First-principles data

| compound | space group | case | experiment | method | V/N [A^3/atom] |
|---|---|---|---|---|---|
| WSSe | P-6m2, no. 187 | P-6m2 order with 7% unlike pairs | - | PET-OMAD-S+D3(BJ) (machine-learned potential) | 17.6 |
| anti-Ruddlesden-Popper Ba4Sb2O | I4/mmm | - | volume = 33.55 Å³/atom (diffraction) | MACE-MPA-0 (machine-learned potential) | 37.2 |
| Pb4Pd | Ccce, no. 68 | +1% uniaxial strain along [010] | - | EAM (force field) | 29.0 |
| GaIn7 | Cmmm, no. 65 | - | - | PBE | 26.4 |